Calculated properties

Q: What does DFT-LDA give for PtGe3Se3Te (space group P4/mmm) (+2% uniaxial strain along [110]) (remark: doubtful)?
A: The D(E) averaged from about 0.2 eV below to about 0.2 eV above E_F is 0.257 states/eV per atom.

Task: estimate the r2SCAN+rVV10 result for HfSnS4 (space group P2/m).
Answer: calculated energy gap 0.31 eV

Task: estimate the PET-OMat-S (machine-learned potential) result for WMoRuCo (space group Pmmm).
Answer: heat of formation 0.05 eV per atom

Q: What does DFT (PBEsol) give for GeSi2O6 (space group C2) (+1.6% biaxial strain in the (100) plane)?
A: The distance from Ge to its farthest first-shell neighbor is 1.744 Å and the relative change in the (100) interplanar spacing is -0.779 %.

In experiments on ZnTe (F-43m), the volume is 28.22 Å³/atom (diffraction).
Q: What does DFT-LDA give for zinc telluride (space group P6422)?
A: The mean atomic volume is 24.1 Å³/atom.

Q: What does PET-MAD-S 1.6 (machine-learned potential) give for TiNbSi2 (space group P4/mmm)?
A: The arithmetic mean of the Voigt and Reuss shear moduli is 47.68 GPa, the E_Hill is 127.4 GPa, the c11 is 201.7 GPa, the c12 is 165.1 GPa, the c13 is 23.37 GPa and the c33 is 336.6 GPa.

Q: What does PW91 give for CrFeO3 (space group R32) (+0.75% biaxial strain in the (11-20) plane)?
A: The magnetization M is 0.00 μB/atom.

Task: estimate the r2SCAN meta-GGA result for LuBa2Cu3O6 (space group P4/mmm) (+2% biaxial strain in the (110) plane, other dimensions held).
Answer: calculated energy gap 0.00 eV

Q: What does r2SCAN meta-GGA give for ordered Hg0.5Zn0.5O (space group P3m1)?
A: The mean atomic volume is 14.3 Å³/atom.

Task: estimate the DFT (PBE) result for antifluorite dilithium telluride (+2.25% uniaxial strain along [001], other dimensions held).
Answer: lowest optical-branch frequency at the BZ center (negative for an imaginary mode) 235.8 1/cm

Q: What does r2SCAN meta-GGA give for RbO3Cl (space group R3m)?
A: The arithmetic mean of the Voigt and Reuss shear moduli is 11.47 GPa, the E_Hill is 28.93 GPa, the c11 is 41.59 GPa, the c12 is 13.80 GPa and the c13 is 14.65 GPa.

Task: estimate the DFT (PBE) result for alpha-aluminum trihydride (-2.4% biaxial strain in the (0001) plane, other dimensions held).
Answer: mean NN distance 1.720 Å, minimum distance from Al to its nearest neighbors 1.720 Å and distance from Al to its farthest first-shell neighbor 1.720 Å

Q: What does r2SCAN meta-GGA give for Zr7Nb2 (space group P-6m2) (remark: doubtful: it includes the strain energy of another functional's geometry)?
A: The heat of formation is 0.07 eV per atom.

Task: estimate the r2SCAN+D3(BJ) result for NbW2MoSe8 (space group Pmm2) (-0.75% biaxial strain in the (010) plane).
Answer: cell length a 3.316 Å, lattice constant b 12.97 Å, cell length c 5.744 Å, crystal density 7.989 g/cm^3, mean NN distance 2.530 Å and minimum distance from W to its nearest neighbors 2.518 Å

Measurements on unstrained InSb (zincblende, F-43m) find a highest zone-centre phonon of 179.6 cm⁻¹ (300 K, polarized micro-Raman).
Task: estimate the PET-MAD-S 1.6 (machine-learned potential) result for NaCl-type indium monoantimonide (+1% uniaxial strain along [111], other dimensions held) (remark: without LO-TO splitting).
Answer: highest phonon wavenumber at q = 0 (without LO–TO splitting) 96 1/cm

As measured, unstrained Bi8Te9 (R-3m) has a volume of 34.02 Å³/atom (diffraction).
Task: estimate the rVV10 result for Bi8Te9 (space group R-3m) (+2% biaxial strain in the (0001) plane).
Answer: mean atomic volume 36.8 Å³/atom

Task: estimate the DFT (PBEsol) result for GeSc2Se2Te2 (space group I-4m2).
Answer: crystal density 5.358 g/cm^3, mean NN distance 2.768 Å, cell length a 5.591 Å, cell length c 11.42 Å and mean distance d_avg of the 6 nearest atoms from the Sc site 2.789 Å

Measurements on unstrained InAs (F-43m) find a volume of 27.79 Å³/atom (diffraction).
Task: estimate the PET-OMAD-S+D3(BJ) (machine-learned potential) result for zinc-blende indium monoarsenide (space group F-43m) (-1.6% biaxial strain in the (001) plane).
Answer: mean atomic volume 27.0 Å³/atom

Q: What does r2SCAN meta-GGA give for elemental ruthenium (space group Im-3m)?
A: The D(E) averaged from about 0.2 eV below to about 0.2 eV above E_F is 1.849 states/eV per atom and the Fermi velocity averaged over the Fermi surface is 3.904 10⁵ m/s.

Q: What does PET-OMat-S (machine-learned potential) give for IrNiSi (space group P63/mmc)?
A: The arithmetic mean of the Voigt and Reuss shear moduli is 85.28 GPa, the E_Hill is 229.5 GPa, the c11 is 364.2 GPa, the c12 is 244.8 GPa, the c13 is 157.1 GPa and the c33 is 388.2 GPa.

Task: estimate the WC result for Sr2RuSnO6 (space group I4/m).
Answer: D(E_F) 0.633 states/eV per atom, spin polarization near E_F -100 % and largest atomic spin magnetic moment 1.220 Bohr magnetons

Task: estimate the PBE0@PBE result for ordered Mg0.25Cd0.5Hg0.25Te (space group Cm).
Answer: calculated min. direct gap 1.933 eV

Task: estimate the PW91 result for TiCoAl2 (space group P4/mmm).
Answer: calculated energy gap 0.00 eV

Q: What does DFT (PBEsol) give for RbPbIClBr (space group Pmmm)?
A: The m_e* is 0.15 m0.

Task: estimate the r2SCAN meta-GGA result for ordered CdS0.25Te0.75 (space group Pmm2).
Answer: calculated min. direct gap 0.931 eV

Task: estimate the r2SCAN meta-GGA result for WRe3Se2Te6 (space group P3m1).
Answer: magnetization M 0.24 μB/atom

Q: What does PW91 give for ZrNbF6 (space group Fm-3m) (+1.5% biaxial strain in the (001) plane)?
A: The calculated energy gap is 0.00 eV.

Task: estimate the rev-vdW-DF2 result for a sheet of tantalum(IV) selenide.
Answer: E_vac − E_F 5.49 eV

In experiments on GeS (Pnma), the smallest direct gap is 1.7 eV (single crystal, 20 K, photoreflectance).
Q: What does r2SCAN+rVV10 give for germanium(II) sulfide (space group P63mc) (remark: doubtful: it relaxed to a cell whose proportions differ from the given one's by over 8%)?
A: The calculated min. direct gap is 1.785 eV.

Q: What does DFT (PBEsol) give for Nb4VN5 (space group I4/mmm)?
A: The heat of formation is -1.15 eV per atom.

As measured, Ba3N (P63/mcm) has a = 7.642, c = 7.05 Å (experimental cell).
Q: What does DFT (PBE) give for Ba3N (space group P63/mcm)?
A: The cell length a is 7.712 Å, the cell length c is 7.057 Å, the crystal density is 3.892 g/cm^3, the mean NN distance is 2.736 Å, the minimum distance from Ba to its nearest neighbors is 2.736 Å and the distance from Ba to its farthest first-shell neighbor is 2.736 Å.

Task: estimate the DFT (PBEsol) result for LaH3O3 (space group P63).
Answer: mean atomic volume 9.7 Å³/atom